Calculated properties

Compound & Space group & Case & Method & Remark & Result & measured \\
\hline
Na6Mn3Si2O10 & P1 & - & r²SCAN+U & - & net moment 0.24 μB/atom & - \\
O3 Ta1 Ti1 & P1, No. 1 & - & r²SCAN+U & - & net moment 0.00 μB/atom & - \\
Cd3 Fe2 Li5 Mn2 Rb7 Se14 & C2, No. 5 & - & r²SCAN+rVV10 & - & volume 26.4 Å³/atom & - \\
O1 Ru1 Ti2 & Cmcm, No. 63 & - & r2SCAN meta-GGA & - & volume 12.4 Å³/atom & - \\
Co1 O6 Sn1 W1 & P2, No. 3 & - & r²SCAN+U+rVV10 & - & volume 11.2 Å³/atom & - \\
Co1 I7 Ti1 Y1 & P2/c, No. 13 & - & r²SCAN+U+rVV10 & - & volume 36.5 Å³/atom & - \\
F7 La1 Ru1 & P$\bar{1}$, No. 2 & - & r²SCAN+rVV10 & the magnetic order is undecided & largest atomic moment 1.16 μB; magnetisation 0.00 T; lead of parallel spins over the best other order -1 meV per magnetic atom & - \\
CoAlB4 & Cmmm & - & r2SCAN meta-GGA & the magnetic order is undecided & net moment 0.00 μB/atom & - \\
B1 O1 & Pnnm, No. 58 & (210) face & r²SCAN+rVV10 & - & surface energy 0.31 J/m2 & - \\
CoNi2In5 & C222 & - & r2SCAN meta-GGA & - & bulk modulus 94 GPa & - \\
KMgAlIrO6 & P312 & - & r²SCAN+rVV10 & - & density 4.45 g/cm³; energy above competing phases 112 meV/atom; cohesive energy 5.11 eV/atom & - \\
SeO & P21 & - & r²SCAN+rVV10 & - & energy of formation -0.54 eV/atom & - \\
Li1 Mn6 O12 & P2/m, No. 10 & - & HSE06 hybrid DFT & - & energy of formation -1.64 eV/atom & - \\
C1 Sn1 Sr1 & P2$_{1}$/c, No. 14 & - & r2SCAN meta-GGA & - & volume 27.5 Å³/atom & - \\
In5 Sb6 & P$\bar{3}$m1, No. 164 & - & r²SCAN+rVV10 & - & theoretical band gap 0.00 eV & - \\
Ca1 Se1 Sr2 & P4/nmm, No. 129 & - & DFT (PBEsol) & - & density 3.14 g/cm³; energy above competing phases 74 meV/atom; states at Fermi level 0.78 per eV per atom & - \\
K1 O9 Os1 Sr2 Ti2 & P2$_{1}$/m, No. 11 & - & r²SCAN+U & - & net moment 0.00 μB/atom & - \\
In3 O6 W1 & Amm2, No. 38 & non-spin-polarized & r2SCAN meta-GGA & - & energy of formation -1.83 eV/atom & - \\
Li6 Si1 Ti1 & Pmmn, No. 59 & - & r2SCAN meta-GGA & - & volume 19.3 Å³/atom & - \\
Ca1 F2 & P4/mmm, No. 123 & - & r2SCAN meta-GGA & - & volume 13.6 Å³/atom & Ca1 F2 (Fm-3m): volume = 13.59 Å³/atom (diffraction) \\
Fe4 Si2 Zr1 & P4$_{2}$/mnm, No. 136 & - & DFT (PBEsol) & - & net moment 0.00 μB/atom & - \\
Pt1 Se3 W1 & P$\bar{1}$, No. 2 & - & r²SCAN+rVV10 & - & energy of formation -0.41 eV/atom & - \\
Cu4 O5 W1 & P4$_{2}$/mnm, No. 136 & - & r2SCAN meta-GGA & - & theoretical band gap 0.72 eV & - \\
Nb2VO7 & P21 & - & r²SCAN+U+rVV10 & the magnetic order is undecided & largest atomic moment 0.78 μB; magnetisation 0.10 T; lead of parallel spins over the best other order 0.0 meV per magnetic atom & - \\
Cu1 O6 Sc3 & P2/c, No. 13 & - & r2SCAN meta-GGA & - & energy of formation -2.98 eV/atom & - \\
Fe2 O5 Ti1 & Cc, No. 9 & - & r²SCAN+U & - & largest atomic moment 3.88 μB; magnetisation 0.00 T; lead of parallel spins over the best other order -195 meV per magnetic atom & - \\
Rh2 Se1 Si2 & Pnma, No. 62 & - & r²SCAN+rVV10 & - & energy of formation -0.58 eV/atom & - \\
Mo5 Si2 & Pmm2, No. 25 & - & r2SCAN meta-GGA & - & energy of formation -0.31 eV/atom & - \\
La2 O7 W1 & I4/mcm, No. 140 & - & r²SCAN+rVV10 & - & theoretical band gap 2.24 eV & - \\
Cd1 Sb2 Se1 Sn1 Zn1 & P3m1, No. 156 & (01$\bar{1}$3) face & r²SCAN+rVV10 & - & surface energy 0.54 J/m2 & - \\
Ba1 Ta3 Zn5 & I4/mmm, No. 139 & - & r2SCAN meta-GGA & - & volume 19.9 Å³/atom & - \\
Cu1 Fe8 O16 Zn3 & P$\bar{4}$m2, No. 115 & - & r²SCAN+U & - & volume 10.7 Å³/atom & - \\